Computed values

DFT-r2SCAN predicts that NbPd₉Au₂ (I4/mmm, tetragonal) has a volume of 15.5 Å³/atom.
QSGW predicts that hexagonal lithium peroxide (-3% equibiaxial strain in (101̄0)) has a calculated smallest direct gap of 7.680 eV. As measured, unstrained LiO (P63/mmc) has an optical gap of 3.0 eV (powder, 295 K, UV/Vis diffuse reflectance).
SOGGA11-X predicts that Al4SnSiTe2 (I-4) has a calculated smallest direct gap of 3.138 eV.
DFT-PBEsol predicts that Rb₂GeBr₄ (I4/mmm, tetragonal) has a density of 3.718 g/cm³, a mean distance to the nearest neighbour of 2.918 Å, a lattice constant a of 5.442 Å, a lattice constant c of 16.98 Å and a mean distance from the Rb site to its 9 nearest neighbours of 3.695 Å.